First-principles data

* AuKSe$_2$O$_8$ [P$\bar{1}$, #2], in the unit cell of KAuS$_2$O$_8$: HSE06+BSE binding energy E$_{bind}$ of the lowest momentum-direct exciton 2.266 eV, energy of the lowest optically active exciton 3.031 eV, strong-absorption edge at α = 10 × 10⁴ cm⁻¹ 2.926 eV
* tin platinum selenide Sn$_2$PtSe$_6$ [P$\bar{3}$m1, #164]: BEEF-vdW (remark: doubtful: the gap is so narrow that the bands may be inverted) electron effective mass 0.41 m_0
* hafnium vanadium selenide HfV$_2$Se$_6$ [C2/m, #12]: PBEsol+SOC theoretical band-gap energy 0.0 eV
* L10 FePt [P4/mmm], at 2 GPa: OFR2 cell volume per atom 13 Å3/atom; vs experiment: FePt (P4/mmm) at ambient pressure: volume = 13.70 Å³/atom (diffraction)
* BaSrTl4Se4 [P2/m]: r2SCAN+rVV10 E$_{form}$ -1.2 eV atom⁻¹
* CdAg$_2$GeTe$_4$ [I$\bar{4}$2m, #121], ε = -4.5% along [100], all other strain components zero: DFT (PBEsol) total energy per atom referenced to zero strain 12.21 meV/atom, σ$_{uniaxial}$ (tensile > 0) -2.815 GPa
* Pt-Al-In compound PtAlIn [P4/nmm, #129], [100] axis strained uniaxially by +2.25%: DFT (LDA) density of states within about 0.2 eV of the Fermi energy 0.391 states/eV per atom
* Ruddlesden–Popper Ti$_2$Sr$_3$O$_7$, -0.75% (100) biaxial strain: DFT (PBEsol) total energy per atom referenced to zero strain 1.637 meV/atom, average in-plane normal stress (+ tensile, − compressive) -2.514 GPa
* Cu-Fe compound Cu$_7$Fe [I4/mmm, #139]: DFT (r2SCAN) (remark: doubtful: it includes the strain energy of another functional's geometry) E$_{form}$ 0.1 eV atom⁻¹
* cobalt vanadium rhodium selenide CoVRhSe$_4$ [Cm, #8]: PET-OMat-S (machine-learned potential) VRH shear modulus G 39.88 GPa, modulus of elasticity (Hill average) 102.7 GPa, ν$_H$ 0.287, polycrystalline longitudinal elastic wave velocity v$_l$ 4.314 km s⁻¹, polycrystalline transverse sound velocity 2.356 km s⁻¹, Debye temperature from elastic constants 301.6 K
* magnesium silicide [Pnma, #62], [001] axis strained uniaxially by -1.6%: DFT (PBEsol) density of states within about 0.4 eV of the Fermi energy 0.214 states/eV per atom, total energy per atom referenced to zero strain 1.637 meV/atom, σ$_{uniaxial}$ (tensile > 0) -1.838 GPa
* IrRbCsCl$_4$Br$_2$ [I$\bar{4}$m2, #119], +3.6% (001) biaxial strain: DFT (PBEsol) (remark: doubtful: the average over energy may be far from the value at the Fermi level itself, and can even change the other way) density of states within about 0.2 eV of the Fermi energy 0.807 states/eV per atom
* Cr2NiAg [P4/mmm]: PBEsol+DMFT long-time d-shell moment in the paramagnet (maximum over sites) 3.518 μ_B, largest instantaneous d-electron local moment 3.768 μ_B
* C6H9N3S2 [P21]: HSE06+D3(BJ) (remark: doubtful: it includes the strain energy of another functional's geometry) E$_{form}$ -0.1 eV atom⁻¹
* barium acetylide [C2/m, #12]: DFT (r2SCAN) cell volume per atom 23 Å3/atom
* Pb$_6$S$_5$Se [C2/m, #12], ε = +1.6% along [100], all other strain components zero: M06-SX theoretical band-gap energy 0.9 eV
* C2H10N2O5 [P21212], +2.4% biaxial strain in the (100) plane: RS-DDH theoretical band-gap energy 7.6 eV
* Ni$_4$P$_2$O$_9$ [Pnma, #62]: DFT (r2SCAN) cell volume per atom 11 Å3/atom
* nickel rhodium fluoride NiRhF$_6$ [P312, #149]: LDA+U density of states within about 0.2 eV of the Fermi energy 0.883 states/eV per atom, spin polarization near the Fermi level -81.89 %, maximum spin magnetic moment on a single atom 1.822 μ_B
* TaSrNO$_2$ [Pmc2$_1$, #26]: TASK median photon energy hν for optical transitions 7.566 eV
* r-boron nitride [R3m, #160], [1$\bar{1}$00], [11$\bar{2}$0] shear strain component = +3%: hybrid DFT (HSE06) (remark: doubtful) orientationally averaged effective hole mass (harmonic average) 0.882 m_0
* Ag$_2$POF$_5$ [Imm2, #44]: DFT (r2SCAN) E$_{form}$ -1.9 eV atom⁻¹
* molybdenum ruthenium iridium oxide MoRuIrO$_6$ [P$\bar{3}$m1, #164], P$\bar{3}$m1 configuration, 33% heteroatomic pairs: DFT (PBEsol) (remark: not the ground state) net spin moment 0.2 μ_B/atom
* RuNiCo4 [C2/m], on the lattice of RuIrCo4: DFT (LDA) theoretical band-gap energy 0.0 eV
* C$_2$H$_4$N$_2$O$_2$ [P2$_1$/c, #14], external pressure of 1.5 GPa: rVV10 (remark: doubtful) orientationally averaged effective hole mass (harmonic average) 2.633 m_0
* Al$_3$GaN$_2$P$_2$ [P3m1, #156]: DFT (PBEsol) cell volume per atom 15 Å3/atom
* Sb$_2$SSe$_2$ [Cc, #9]: DFT (PBEsol) (remark: doubtful) ρ 4.995 g/cm³, c-axis length 7.327 angstrom
* titanium gallium oxide Ti$_7$Ga$_2$O$_6$ [C2/m, #12]: DFT (PBEsol) E$_{form}$ -2.3 eV atom⁻¹
* VSc$_2$PO$_8$ [I$\bar{4}$m2, #119], external pressure of 3 GPa: hybrid DFT (HSE06) ΔV/V$_0$ -1.782 %
* C15 V$_2$Ta [Fd$\bar{3}$m, #227]: DFT (PBEsol) cell volume per atom 15 Å3/atom; vs experiment: volume = 15.29 Å³/atom (diffraction)
* Hf-Pt-Au compound Hf$_5$Pt$_4$Au [P4/mmm, #123], in the unit cell of Ti$_5$Pt$_4$Au: DFT (LDA) theoretical band-gap energy 0.0 eV
* gold copper iron oxide AuCuFe$_2$O$_4$ [P$\bar{6}$m2, #187]: hybrid DFT (HSE06) theoretical band-gap energy 1.0 eV